crystal & symmetry & case & experimental value & method & remark & result \\
\hline
V$_{3}$Mo & Cmcm & (110) slab, slab thickness = 14.6 Å & - & HSE06 & doubtful: it includes the strain energy of another functional's geometry & surface energy γ 3.0 J/m^2 \\
Bi2O2BrI & P4mm & sheet, 1 layer & - & rVV10 & - & electron effective mass 0.21 m_e \\
Pt$_{5}$Cu & C2/m & (110) slab, slab thickness = 5.3 Å & - & r2SCAN & - & density of electronic states g(E) within roughly 0.2 eV on either side of the Fermi level 1.401 states/eV per atom \\
Y$_{4}$CNS$_{2}$ & P$\bar{3}$m1 & $\mathrm{S_{C}}^{×}$, simulation box of 32 atoms & - & MN15-L & - & density of electronic states g(E) within roughly 0.4 eV on either side of the Fermi level 0.292 states/eV per atom \\
TiCoSi & P-62m & Pt substituting for Si (next to 3 Co and 6 Ti), 1 in 9 & - & PBEsol & - & substitution energy E$_{sub}$ 1.6 eV \\
Fe$_{6}$Co & I4/mmm & (110) slab, slab thickness = 4.0 Å & - & r2SCAN & - & average nearest-neighbor distance 2.390 angstrom; vertical distance between the film's topmost and bottommost nuclei 2.024 angstrom; minimum distance between any two atoms 2.348 angstrom \\
Y3RhGa3Sn2 & P-62m & (10-10) surface, 12.4 Å film & - & HSE06 & - & density of electronic states g(E) within roughly 0.2 eV on either side of the Fermi level 0.336 states/eV per atom \\
Sr4Zn3SF13 & Pm & close pair & - & HSE06 & - & computed max. energy gap near E$_{F}$ 3.296 eV; computed gap between the highest occupied and lowest unoccupied levels 3.296 eV \\
wurtz-kesterite Li$_{2}$ZnGeSe$_{4}$ & - & $\mathrm{Br_{Se}}$ (site 3 of 4), 1/16 substitution & - & PBEsol & - & substitution energy E$_{sub}$ 0.1 eV \\
ZnGeO3 & Pnma & (100) surface, 10.1 Å film & - & r2SCAN+SOC & - & E$_{vac}$ − E$_{VBM}$ 6.9 eV \\
PtAu$_{2}$Zn & P4/mmm & $\mathrm{V_{Zn}}^{×}$, 32-atom simulation cell, with respect to the elemental phases & - & HSE06 & doubtful: it includes the strain energy of another functional's geometry & defect formation enthalpy ΔH$_{f}$ 1.7 eV \\
hcp Ag & P63/mmc & (10-11) surface, 6.6 Å film & Ag (fcc, Fm-3m): work function 4.31 eV (thermal work function) & BEEF-vdW & - & E$_{vac}$ − E$_{F}$ 4.6 eV \\
Sn4GeSiC2 & Pm & - & - & PBEsol & doubtful: the cell and its end members may not have kept one structure & enthalpy of mixing ΔH$_{mix}$ from the Pm end members Ge$_{5}$SiC$_{2}$ and Sn$_{5}$SiC$_{2}$ -22.31 meV/atom \\
Mg$_{2}$GeO$_{4}$ (magnesium orthogermanate) & Fd$\bar{3}$m & - & - & PBEsol+D3(BJ) & doubtful: it includes the strain energy of another functional's geometry & formation energy per atom -2.5 eV atom⁻¹ \\
HfPtPb & - & (110) surface slab, ca. 11 Å thick & - & PBEsol & - & E$_{vac}$ − E$_{F}$ 4.3 eV \\
GeTe$_{2}$ (germanium ditelluride) & P4$_{1}$2$_{1}$2 & - & - & PBEsol & - & mean atomic volume 31 Å³ per atom \\
NaLuRuH$_{6}$ & F$\bar{4}$3m & $\mathrm{He_{i}}^{×}$, 36-atom simulation cell, with respect to the elemental phases & - & BLYP & doubtful: it includes the strain energy of another functional's geometry & defect formation enthalpy ΔH$_{f}$ 1.4 eV \\
UReB4 & Cmmm & Hf substituting for U, 1 in 4 & - & LDA+SOC & - & density of electronic states g(E) within roughly 0.4 eV on either side of the Fermi level 0.554 states/eV per atom \\
Ti$_{3}$InN$_{2}$ & P6$_{3}$/mmc & $\mathrm{H_{i}}^{×}$, 48-atom simulation cell, with respect to the elemental phases & - & PBEsol & - & defect formation enthalpy ΔH$_{f}$ 0.4 eV \\
MgInAlSe$_{4}$ & I$\bar{4}$ & $\mathrm{Si_{Al}}$, 1/8 substitution & - & LDA & doubtful: it includes the strain energy of another functional's geometry & substitution energy E$_{sub}$ 2.4 eV \\
Ba2CoB2O6 & C2/m & (100) surface, 12.5 Å film & - & r2SCAN & not the ground state & E$_{vac}$ − E$_{VBM}$ 3.2 eV \\
Ta$_{3}$TiVC$_{5}$ & I4mm & (110) slab, slab thickness = 8.7 Å & - & r2SCAN+SOC & - & E$_{vac}$ − E$_{F}$ 3.7 eV \\
BaSrSe2O6 & R-3 & neutral hydrogen at an interstitial site (H_i), 30-atom cell & - & HSE06 & - & computed max. energy gap near E$_{F}$ 2.100 eV; computed gap between the highest occupied and lowest unoccupied levels 2.100 eV; net magnetic moment of the simulation cell (spin only) 1 μB \\
trirutile-type magnesium tantalate & - & $\mathrm{Se_{O}}$ (site 2 of 2), 1/24 substitution & MgTa2O6 (P42/mnm): optical gap 4.28 eV (at an unstated temperature, from the absorption edge in transmission, on a single crystal) & AM05 & - & computed max. energy gap near E$_{F}$ 2.321 eV; computed gap between the highest occupied and lowest unoccupied levels 2.321 eV \\